Computed values

Formula	Space group	Case	Method	Remark	Result	experimental value
Fe3Ni2Cu	C2	-	GGA-PBEsol	-	avg. distance from Fe to its 12 NNs 2.494 Å	-
InSb	P3m1	Ir substituting for In, 1 in 18	r²SCAN	doubtful	substitutional energy 1.79 eV	-
HfNbPtS6	P3m1	neutral Pt self-interstitial (Pt_i), pure-element reservoirs, 36-atom supercell	HSE06+D3(BJ)	doubtful: it includes the strain energy of another functional's geometry	formation enthalpy 0.55 eV	-
Ta7Cr	R-3m	neutral Ta vacancy (site 1 of 3), 32-atom cell	r²SCAN	-	near-Fermi-level density of states (DOS, window half-width ≈ 0.4 eV) 1.133 states/eV per atom	-
(100) Si7C surface	I-42m	7.8 Å thick film	r2SCAN+rVV10	-	surface formation energy 2.00 J/m^2	-
Mo2SSeTe2	-	Bi substituting for Se in a sheet, 1 in 6	r2SCAN+D3(BJ)-ATM	-	calculated largest gap near EF 0.855 eV; calculated electronic gap between occupied and empty levels 0.227 eV	-
Li2BaCd2Ge2	R-3m	Pb substituting for Ge, 1 in 8	LDA	-	near-Fermi-level density of states (DOS, window half-width ≈ 0.4 eV) 0.247 states/eV per atom	-
Hf2TiGe2	P4/mbm	-	optB88-vdW	-	near-Fermi-level density of states (DOS, window half-width ≈ 0.4 eV) 0.798 states/eV per atom	-
(100) MnCu4S5 surface	I-4	12.1 Å thick film	GGA-PBEsol	-	magnetic moment 0.11 μB/atom	-
L12 TaCo3	Pm-3m	Pd on the Ta site (Pd_Ta), 1/8 substitution	LDA	doubtful: it includes the strain energy of another functional's geometry	substitutional energy 3.19 eV	-
(110) WGeAs surface	C2/m	12.1 Å thick film	HISS+SOC	-	electron work function 5.12 eV	-
(101) tetragonal molybdenum dioxide surface	-	7.8 Å thick film	r²SCAN	doubtful	electron work function 4.31 eV	MoO2 (P21/c): work function 5.9 eV (photoemission spectroscopy)
MgZnO2	Cmmm	-	r²SCAN	-	unit cell dimension a 4.233 Å; lattice parameter b 12.74 Å; lattice constant c 4.232 Å	-
MnCu3Te4	P-43m	neutral Mn-site vacancy (V_Mn), supercell of 32 atoms	PBEsol+DMFT	-	largest paramagnetic-state d-shell local moment at long times 3.632 μ_B; maximum equal-time d-shell moment 3.783 μ_B	-
In3PAs2	Pm	-	optPBE-vdW	-	cell volume per atom 29.0 A^3/atom	-
epsilon-Fe2N-type ditungsten carbide	-	Sc on the W site (Sc_W), 1/18 substitution	r²SCAN	-	near-Fermi-level density of states (DOS, window half-width ≈ 0.4 eV) 0.475 states/eV per atom	-
Y8Ru	P-62m	neutral Y-site vacancy (V_Y) (14-fold site), supercell of 27 atoms	vdW-DF-cx	-	near-Fermi-level density of states (DOS, window half-width ≈ 0.4 eV) 1.339 states/eV per atom	-
Nb4NiP	P4/mcc	-	PBEsol+DMFT	-	largest paramagnetic-state d-shell local moment at long times 0.090 μ_B; maximum equal-time d-shell moment 1.740 μ_B	-
Y3Cu4Si2Ge2	Cm	-	r²SCAN	-	formation energy -0.69 eV/atom	-
gallium(II) sulfide (GaS)	R-3m	-	BLYP+D3(BJ)	-	calculated largest gap near EF 1.638 eV; calculated electronic gap between occupied and empty levels 1.638 eV	GaS (3-layer polytype, R-3m): band gap 2.55 eV (film, room-temperature photoluminescence)
(110) Sc4Te4Se surface	C2/m	11.3 Å thick film	r2SCAN+SOC	-	electron work function 3.72 eV	-
Y4TeSe2	R-3m	neutral Se self-interstitial (Se_i), pure-element reservoirs, 28-atom supercell	BLYP	doubtful: it includes the strain energy of another functional's geometry	formation enthalpy -2.71 eV	-
MgZnSn2As4	I-4	-	MS0	-	calculated largest gap near EF 0.502 eV; calculated electronic gap between occupied and empty levels 0.502 eV	-
Pd4Ag	Immm	-	HSE	-	near-Fermi-level density of states (DOS, window half-width ≈ 0.2 eV) 1.017 states/eV per atom	-